{"formula": "tetragonal rhenium molybdenum oxide ReMoO6", "sg": "P4/mmm", "case": "at 2.5 GPa", "xc": "GGA-PBEsol", "density of states N(E) averaged over approximately EF ± 0.2 eV [states/eV per atom]": 0.154}
{"formula": "GeBiSbS4", "sg": "I-4m2", "case": "at 8 GPa", "xc": "DFT-LDA", "computed E_gap [eV]": 0.00}
{"formula": "rhombohedral Zn2Ge2C3", "sg": "R3m", "xc": "GGA-PBEsol", "formation energy [eV atom⁻¹]": 0.75}
{"formula": "cubic aluminum nitride AlN", "sg": "Fm-3m", "xc": "SevenNet-l3i5 (machine-learned potential)", "G_VRH [GPa]": 176.1, "Hill Young's modulus EH [GPa]": 433.5, "C11 [GPa]": 390.5, "C12 [GPa]": 207.7, "C44 [GPa]": 272.5, "Poisson's ratio from the Hill-averaged bulk and shear moduli": 0.231, "measured": "AlN (P63mc): shear modulus 130 GPa; AlN (hexagonal, P63mc): Young's modulus 308 GPa (ceramic), Poisson's ratio 0.25 (ceramic)"}
{"formula": "Cd4S3Te", "sg": "P3m1", "case": "-3.6% biaxial strain in the (0001) plane", "xc": "GGA-PBEsol", "lowest q = 0 optical phonon frequency ν_opt (minus sign if imaginary) [cm⁻¹]": 20.91}
{"formula": "GdFeO3-type VYO3", "case": "started as Pnma", "xc": "GGA-PBEsol", "lattice constant a [angstrom]": 5.581, "unit-cell edge length b [angstrom]": 7.529, "cell length c [angstrom]": 5.204, "crystal density [g/cm^3]": 5.705, "average nearest-neighbor distance [angstrom]": 2.033, "minimum V–neighbor distance d_min [angstrom]": 1.982, "measured": "a = 5.282, b = 5.589, c = 7.55 Å (orthorhombic distorted perovskite (GdFeO3 type), C-type orbital order, 65 K, Pbnm setting, neutron powder diffraction, on the paper's own axes)"}
{"formula": "monoclinic cadmium tin oxide CdSnO3", "sg": "C2/m", "case": "-1.6% biaxial strain in the (100) plane", "xc": "GGA-PBEsol", "electron effective mass m* [m_0]": 0.18}
{"formula": "Co6ZrVGe5", "sg": "P-6m2", "xc": "PET-OMat-S (machine-learned potential)", "atomic volume [A^3/atom]": 13.1}
{"formula": "hexagonal intermetallic KCo2In9", "sg": "P6/mmm", "xc": "vdW-DF", "atomic volume [A^3/atom]": 26.2, "measured": "volume 23.63 Å³/atom (293 K, diffraction)"}
{"formula": "monoclinic Hf2Si2SO7", "sg": "Cm", "xc": "GGA-PBEsol", "hole effective mass mh* harmonically averaged over directions [m_0]": 1.506}
{"formula": "trigonal tantalum titanium carbide Ta2TiC3", "sg": "P-3m1", "case": "+1.5% uniaxial strain along [0001]", "xc": "PET-OMAD-S (machine-learned potential)", "atomic volume [A^3/atom]": 10.7}
{"formula": "orthorhombic titanium niobium tungsten nitride TiNbWN3", "sg": "Imm2", "xc": "PET-OMat-S (machine-learned potential)", "lowest q = 0 optical phonon frequency ν_opt (minus sign if imaginary) [cm⁻¹]": -136.4}
{"formula": "C14 Laves phase Fe2Ti", "sg": "P6_3/mmc", "case": "-4.5% biaxial strain in the (0001) plane", "xc": "AM05", "density of states N(E) averaged over approximately EF ± 0.4 eV [states/eV per atom]": 1.216, "spin polarization near the Fermi level [%]": 1.85, "maximum site-projected spin moment [μ_B]": 0.762, "measured": "Fe2Ti (P63/mmc): ordered moment 1.4 μB (for Fe, the largest, on the 6h site, at 4 K)"}
{"formula": "monoclinic InSe", "xc": "optB88-vdW", "atomic volume [A^3/atom]": 27.5}
{"formula": "rhombohedral yttrium platinum tin oxide Y2PtSnO6", "sg": "R-3", "xc": "SevenNet-0 (machine-learned potential)", "remark": "without LO-TO splitting", "highest phonon wavenumber at q = 0 (without LO–TO splitting) [cm⁻¹]": 548}
{"formula": "WMoS6", "sg": "P4mm", "xc": "r²SCAN", "remark": "doubtful: it includes the strain energy of another functional's geometry", "formation energy [eV atom⁻¹]": -0.14}
{"formula": "orthorhombic ordered NiGe0.25Si0.75", "sg": "Amm2", "case": "+0.75% biaxial strain in the (001) plane", "xc": "GFN1-xTB (tight binding)", "strain energy [meV per atom]": 0.694, "⟨σ∥⟩ (tension positive) [GPa]": 0.758}
{"formula": "Ga2Se2Te", "sg": "R-3m", "xc": "rev-vdW-DF2", "crystal density [g/cm^3]": 5.935, "average nearest-neighbor distance [angstrom]": 2.616, "lattice constant a [angstrom]": 3.804, "cell length c [angstrom]": 28.46, "average Ga-site bond length (6 nearest neighbors) [angstrom]": 2.757}
{"formula": "ε-TiH2", "sg": "I4/mmm", "case": "-0.5% biaxial strain in the (110) plane", "xc": "PET-OMat-S (machine-learned potential)", "atomic volume [A^3/atom]": 7.2, "measured": "unstrained TiH2 (I4/mmm): volume 7.25 Å³/atom (diffraction)"}
{"formula": "wurtzite InAs", "sg": "P6_3mc", "case": "-0.5% biaxial strain in the (11-20) plane", "xc": "GFN1-xTB (tight binding)", "strain energy [meV per atom]": 0.321, "⟨σ∥⟩ (tension positive) [GPa]": -0.355}
{"formula": "trigonal titanium tantalum aluminum carbide TiTaAlC", "sg": "P-3m1", "case": "-3% biaxial strain in the (0001) plane", "xc": "GGA-PBEsol", "computed E_gap [eV]": 0.00}
{"formula": "trigonal ordered In0.5Al0.5N", "sg": "P3m1", "case": "+1.5% biaxial strain in the (0001) plane", "xc": "r2SCAN+D3(BJ)", "remark": "without LO-TO splitting", "highest phonon wavenumber at q = 0 (without LO–TO splitting) [cm⁻¹]": 719}
{"formula": "LiSrP", "sg": "P-62m", "case": "on the lattice of LiBaP", "xc": "GGA-PBEsol", "remark": "without LO-TO splitting", "highest phonon wavenumber at q = 0 (without LO–TO splitting) [cm⁻¹]": 287}
{"formula": "In2AlAs2Sb", "sg": "Imm2", "case": "+2.25% shear strain between [010] and [001]", "xc": "PBE+D3(BJ)", "remark": "doubtful: so small a gap may close between the k-points", "computed E_gap [eV]": 0.02}